Computed values

Q: What does HSE06 give for neutral V_S (next to 3 W) in TaWS2Se2 (No. 160) (simulation box of 24 atoms)?
A: The density of states N(E) averaged over approximately E_F ± 0.4 eV is 0.291 states/eV per atom.

Task: estimate the BLYP result for Pd9AgBi2 (No. 123).
Answer: density of states N(E) averaged over approximately E_F ± 0.4 eV 0.642 states/eV per atom

Task: estimate the PBEsol result for a neutral N interstitial in Hf5ZrN6 (R32) (48-atom cell).
Answer: density of states N(E) averaged over approximately E_F ± 0.4 eV 0.239 states/eV per atom

Q: What does HSE06 give for Ga_Al (next to 8 Al, 3 Mo and 1 W) in WMo2Al8 (No. 12) (1-in-24 replacement)?
A: The density of states N(E) averaged over approximately E_F ± 0.4 eV is 0.100 states/eV per atom.

Task: estimate the PBEsol result for neutral V_Ir in SrIrRh2Ga4 (No. 166) (simulation box of 32 atoms).
Answer: density of states N(E) averaged over approximately E_F ± 0.4 eV 0.399 states/eV per atom

Task: estimate the MS-B86bl result for Ca4Cd3Ag (No. 229).
Answer: density of states N(E) averaged over approximately E_F ± 0.4 eV 0.672 states/eV per atom

Q: What does HSE03 give for Rh_Co in XA-type Fe2CoSi (1-in-8 replacement) (remark: doubtful: the cells may be in different spin or electronic states, so their differences needn't come from the stated change)?
A: The density of states N(E) averaged over approximately E_F ± 0.4 eV is 0.360 states/eV per atom, the spin polarization ratio near the Fermi energy is -27.42 % and the total spin moment per cell is 49.27 Bohr magnetons.

Q: What does HISS give for Mn_Ru (site 1 of 2) in TiTaRu2 (No. 65) (1-in-12 replacement)?
A: The density of states N(E) averaged over approximately E_F ± 0.4 eV is 0.343 states/eV per atom.

Task: estimate the PBEsol result for Re_Pd in fcc Pd (1-in-27 replacement).
Answer: density of states N(E) averaged over approximately E_F ± 0.4 eV 1.492 states/eV per atom

Q: What does HISS give for Heusler MnCo2Ge?
A: The density of states N(E) averaged over approximately E_F ± 0.4 eV is 0.474 states/eV per atom, the spin polarization ratio near the Fermi energy is -41.89 % and the max. atomic spin moment m_s is 3.756 Bohr magnetons.
Measurements on it find an ordered moment of 3.25 μB (for Mn, XMCD).

Task: estimate the r2SCAN result for CrFeRh14 (No. 123) (remark: doubtful).
Answer: density of states N(E) averaged over approximately E_F ± 0.4 eV 1.156 states/eV per atom, spin polarization ratio near the Fermi energy 6.89 % and max. atomic spin moment m_s 3.421 Bohr magnetons

Q: What does N12 give for neutral Ir_Ta in TaIrRh (No. 194) (simulation box of 36 atoms)?
A: The density of states N(E) averaged over approximately E_F ± 0.4 eV is 0.794 states/eV per atom.

Q: What does r2SCAN give for NbSi4C5 (No. 156)?
A: The density of states N(E) averaged over approximately E_F ± 0.4 eV is 0.216 states/eV per atom.

Q: What does LDA give for Hg_Al in beta1-Cu3Al (No. 225) (1-in-8 replacement)?
A: The density of states N(E) averaged over approximately E_F ± 0.4 eV is 0.261 states/eV per atom.

Task: estimate the r2SCAN result for a neutral Sn-on-Pt antisite (next to 3 Lu and 6 Sn) in LuPtSn (P31m) (27-atom cell).
Answer: density of states N(E) averaged over approximately E_F ± 0.4 eV 0.291 states/eV per atom

Task: estimate the AM05 result for neutral V_Ni (4-fold site) in TiCoNi2Si2 (No. 11) (simulation box of 24 atoms).
Answer: density of states N(E) averaged over approximately E_F ± 0.4 eV 0.692 states/eV per atom